Simulation summary

* monoclinic Ca6Se3O2 (space group C2/m): r2SCAN unit-cell parameter a 6.594 Å, b lattice parameter 11.83 Å, cell length c 6.697 Å, mass density 3.386 g cm⁻³, average distance from each atom to its closest neighbor 2.592 Å, conventional unit cell angle β 107.0 °
* hexagonal BaAlBO3F2 (space group P63/m): r2SCAN unit-cell parameter a 4.886 Å, cell length c 9.375 Å, mass density 4.473 g cm⁻³, average distance from each atom to its closest neighbor 1.728 Å; vs measured: a = 4.882, c = 9.398 Å (diffraction)
* monoclinic In3GaN2As2 (space group Cm), (010) in-plane biaxial strain of -0.5%: r2SCAN unit-cell parameter a 12.32 Å, b lattice parameter 3.863 Å, cell length c 6.709 Å, mass density 6.236 g cm⁻³, average distance from each atom to its closest neighbor 2.194 Å, minimum first-shell coordination distance d_min of N 1.981 Å
* tetragonal HfTiGe2O8 (space group I-4), under 2 GPa pressure: r2SCAN unit-cell parameter a 4.766 Å, cell length c 10.36 Å, mass density 7.049 g cm⁻³, average distance from each atom to its closest neighbor 1.817 Å, minimum first-shell coordination distance d_min of Hf 2.089 Å, longest center-to-vertex distance in the Hf coordination polyhedron 2.257 Å
* delafossite LaCuO2, (0001) in-plane biaxial strain of +2.4%: HSE06 unit-cell parameter a 3.927 Å, cell length c 16.75 Å, mass density 5.222 g cm⁻³, average distance from each atom to its closest neighbor 1.972 Å, minimum first-shell coordination distance d_min of La 2.473 Å, longest center-to-vertex distance in the La coordination polyhedron 2.473 Å; vs measured: unstrained LaCuO2 (delafossite, R-3m): a = 3.833, c = 17.092 Å
* TaVMn2 (space group Cmmm): r2SCAN unit-cell parameter a 4.178 Å, b lattice parameter 4.186 Å, cell length c 5.911 Å, mass density 10.98 g cm⁻³, average distance from each atom to its closest neighbor 2.538 Å, average distance from Ta to its 14 nearest neighbors 2.756 Å
* monoclinic YZrSn2 (space group Pm): r2SCAN unit-cell parameter a 4.256 Å, b lattice parameter 4.263 Å, cell length c 5.936 Å, mass density 6.895 g cm⁻³, average distance from each atom to its closest neighbor 3.002 Å, average distance from Zr to its 9 nearest neighbors 3.224 Å
* BaO (space group P63/mmc), at 4 GPa: r2SCAN unit-cell parameter a 4.446 Å, cell length c 5.478 Å, mass density 5.429 g cm⁻³, average distance from each atom to its closest neighbor 2.567 Å, minimum first-shell coordination distance d_min of O 2.567 Å, longest center-to-vertex distance in the O coordination polyhedron 2.739 Å; vs measured: BaO (cubic, Fm-3m) at ambient pressure: density 5.992 g/cm³ (single crystal, 298 K)
* trigonal Ti2Mo2S5Te3 (space group P3m1): r2SCAN+D3(BJ) unit-cell parameter a 3.371 Å, cell length c 25.85 Å, mass density 5.421 g cm⁻³, average distance from each atom to its closest neighbor 2.499 Å, minimum first-shell coordination distance d_min of Mo 2.428 Å, longest center-to-vertex distance in the Mo coordination polyhedron 2.711 Å
* Cu4SnGeS6 (space group Cm), +3% biaxial strain in the (100) plane: PBEsol unit-cell parameter a 6.394 Å, b lattice parameter 11.57 Å, cell length c 6.688 Å, mass density 4.540 g cm⁻³, average distance from each atom to its closest neighbor 2.298 Å, longest center-to-vertex distance in the S coordination polyhedron 2.565 Å
* trigonal InSiS3 (space group P-31m), (0001) in-plane biaxial strain of +0.5%: HSE06+D3 unit-cell parameter a 6.219 Å, cell length c 6.688 Å, mass density 3.544 g cm⁻³, average distance from each atom to its closest neighbor 2.239 Å, minimum first-shell coordination distance d_min of In 2.665 Å, longest center-to-vertex distance in the In coordination polyhedron 2.665 Å
* Mo2SeTe3 (space group Pm), -1.5% uniaxial strain along [100]: r2SCAN+D3(BJ) unit-cell parameter a 6.205 Å, b lattice parameter 3.429 Å, cell length c 7.008 Å, mass density 7.280 g cm⁻³, average distance from each atom to its closest neighbor 2.637 Å, minimum first-shell coordination distance d_min of Se 2.503 Å